We ran r2SCAN+rVV10 on BeCu2SiTe4 (I-42m) and found that its κ_lat along the a axis at room temperature from the phonon Boltzmann equation in r2SCAN is 15.86 W/mK, its b-axis lattice thermal conductivity at room temperature from the Boltzmann transport equation with r2SCAN is 15.86 W/mK, its c-axis lattice thermal conductivity at room temperature from the Boltzmann transport equation with r2SCAN is 12.38 W/mK, its r2SCAN BTE mean free path Λ50 at 50% thermal conductivity accumulation at room temperature is 183.0 nm, its isotopically pure average lattice thermal conductivity at room temperature (r2SCAN, BTE) is 15.27 W/mK and its four-phonon scattering fraction for heat-carrying modes at room temperature from the Boltzmann transport equation with r2SCAN is 14.3 %.

When Zr5Mg2O12 (01-1) (P-1) is calculated with r2SCAN+rVV10, the specific surface energy is 1.2 J/m2.

We ran DFT (r2SCAN) on Al2InKTe4 (310) (I422) and found that its specific surface energy is 0.2 J/m2.

When NaMn3(CO3)4 (C2) is calculated with r2SCAN+U, the magnetic moment per atom is 0.7 μB/atom.

We ran DFT (r2SCAN) on MnMo3B4 (Pm) and found that its mass per unit volume is 7.99 g/cc, its formation energy ΔEcp relative to the most competing phases is 31 meV atom⁻¹, its cohesive energy of the solid is 6.09 eV per atom and its density of states at the Fermi level is 0.35 per eV per atom.

When lanarkite-type MoPb2O5 is calculated with hybrid DFT (HSE06), the computed E_gap is 3.6 eV. In experiments on MoPb2O5 (C2/m), the band gap is 4.25 eV (single crystal, optical absorption edge).

When CaTi3Bi4 (Fmmm) is calculated with DFT (r2SCAN), the mass per unit volume is 8.68 g/cc, the formation energy ΔEcp relative to the most competing phases is -52 meV atom⁻¹, the cohesive energy of the solid is 3.62 eV per atom and the density of states at the Fermi level is 0.34 per eV per atom.

We ran DFT (r2SCAN) on NbCa3O6 (Cmc2_1) and found that its maximum local magnetic moment is 0.43 Bohr magnetons, its volume magnetization μ0M is 0.00 T and its energy change from FM to the most stable non-FM ordering is -12 meV per magnetic atom.

When Bi2IrO6 (P42/mnm) is calculated with r2SCAN, with independent particles, the imaginary refractive index k of the film at 248 nm is 1.01 and the refractive index n of the film at 248 nm is 2.46.

When NbEuNaKO5 (P4/nmm) is calculated with Boltzmann equation in the hybrid HSE06, the off-diagonal share of the lattice thermal conductivity at room temperature in an HSE06 BTE calculation is 13.90 % and the mean relative phonon linewidth at room temperature (BTE, HSE06) is 4.60 %.

When the (111) surface of Rb2Cd5As4 (Cmcm) is calculated with r2SCAN+rVV10, the specific surface energy is 0.6 J/m2.

We ran hybrid DFT (HSE06) on NaLa2TaO6 (P21/c) and found that its computed smallest direct gap is 5.85 eV.

We ran r2SCAN+rVV10 on Zn2TeS (I-42d) and found that its magnetic moment per atom is 0.0 μB/atom.

When InNbHf2 (010) (Cmcm) is calculated with r2SCAN+rVV10, the specific surface energy is 2.0 J/m2.

We ran DFT (r2SCAN) on the (011) surface of Sn3SiO8 (Immm) and found that its specific surface energy is 1.3 J/m2.

We ran TASK on MoZn3N4 (Pmn2_1) and found that its computed difference between the minimum direct gap and the fundamental gap with the TASK functional is 0.31 eV.

We ran DFT (r2SCAN) on Cs2LiIrC6N6 (Fm-3m) and found that its enthalpy of formation is -0.3 eV per atom.

When Sc6SeS5 (C2/m) is calculated with DFT (r2SCAN), the enthalpy of formation is -2.1 eV per atom.

When V2ScO6 (P-1) is calculated with r2SCAN+U, the shear modulus μ is 71 GPa and the Young's modulus (Y) is 182 GPa.

When Pt8YP2 (C2/m) is calculated with linear response in r2SCAN, the r2SCAN electron-phonon coupling strength is 0.44.

We ran DFT (r2SCAN) on WSn3O6 (P1) and found that its high-frequency dielectric constant is 3.90, its lowest optical phonon frequency at Γ is 25 cm-1, its highest Γ-point phonon frequency including LO–TO splitting is 981 cm-1 and its average frequency ω_avg of the polar lattice vibrations is 91 cm-1.

We ran r2SCAN+rVV10 on LaTlTe2 (R-3m) and found that its magnetic moment per atom is 0.0 μB/atom.

When Zr3Y4O12 (P-1) is calculated with r2SCAN0, the enthalpy of formation is -3.9 eV per atom.

When V3Rh2 (I4/mmm) is calculated with DFT (r2SCAN), the bulk modulus K is 211 GPa.